- half-Heusler SnPtTi: optB86b-vdW unit-cell parameter a 6.188 Å; vs expt.: a = 6.16 Å (diffraction)
- α-Cd3P2 (space group P42/nmc): optB88-vdW unit-cell parameter a 8.847 Å, unit cell dimension c 12.429 Å; vs expt.: a = 8.754, c = 12.267 Å (diffraction)
- orthorhombic V<sub>2</sub>Ag<sub>4</sub>O<sub>7</sub> (space group Pbca): PBE+D3 (remark: it relaxed far from the starting structure) unit-cell parameter a 10.816 Å, length of lattice vector b 14.185 Å, unit cell dimension c 18.816 Å
- BaPd(IO3)4 (space group P1): r²SCAN+D4 unit-cell parameter a 5.732 Å, length of lattice vector b 7.304 Å, unit cell dimension c 8.046 Å, lattice angle α 105.48 °, crystallographic angle β 93.86 °, lattice angle γ 112.56 °
- cubic Cs (space group Fm-3m): optB86b-vdW unit-cell parameter a 7.506 Å
- C15 YFe2 (space group Fd-3m): DFT-r2SCAN unit-cell parameter a 7.364 Å; vs expt.: a = 7.355 Å (MgCu2 type)
- beta-FeB (space group Pnma): DFT-PBE unit-cell parameter a 5.408 Å, length of lattice vector b 2.945 Å, unit cell dimension c 3.992 Å; vs expt.: a = 5.501, b = 2.948, c = 4.06 Å (powder X-ray diffraction, on the paper's own axes)
- cubic Cr<sub>2</sub>FeO<sub>4</sub> (space group Fd-3m): HSEsol unit-cell parameter a 8.293 Å; vs expt.: a = 8.378 Å (spinel, powder, crystallite size 80 nm, X-ray diffraction)
- CuAl2-type NiZr<sub>2</sub>: rVV10 unit-cell parameter a 6.536 Å, unit cell dimension c 5.273 Å; vs expt.: a = 6.49, c = 5.252 Å
- tetragonal Nd<sub>10</sub>OSe<sub>14</sub> (space group I4<sub>1</sub>/acd): r²SCAN0 unit-cell parameter a 15.689 Å, unit cell dimension c 20.759 Å; vs expt.: a = 15.598, c = 20.629 Å (293 K, diffraction)
- monoclinic InCdCsTe<sub>3</sub> (space group C2/c): optB86b-vdW unit-cell parameter a 12.595 Å, length of lattice vector b 12.594 Å, unit cell dimension c 24.599 Å, crystallographic angle β 97.38 °
- thiospinel Rh<sub>2</sub>CuS<sub>4</sub>: DFT-r2SCAN unit-cell parameter a 9.804 Å; vs expt.: a = 9.72 Å (spinel)
- hexagonal InN: LAK unit-cell parameter a 3.589 Å, unit cell dimension c 5.787 Å; vs expt.: a = 3.533, c = 5.693 Å (300 K)
- chalcopyrite CuGaSe2 (space group I-42d): HSEsol unit-cell parameter a 5.576 Å, unit cell dimension c 10.998 Å; vs expt.: a = 5.618 Å
- sulvanite Cu3NbSe4 (space group P-43m): DFT-PBE unit-cell parameter a 5.723 Å; vs expt.: a = 5.638 Å (X-ray diffraction)
- trigonal Bi<sub>2</sub>Ba<sub>3</sub>TeO<sub>9</sub> (space group P-3c1): r²SCAN+rVV10 unit-cell parameter a 6.194 Å, unit cell dimension c 14.711 Å; vs expt.: a = 6.183, c = 14.864 Å (diffraction)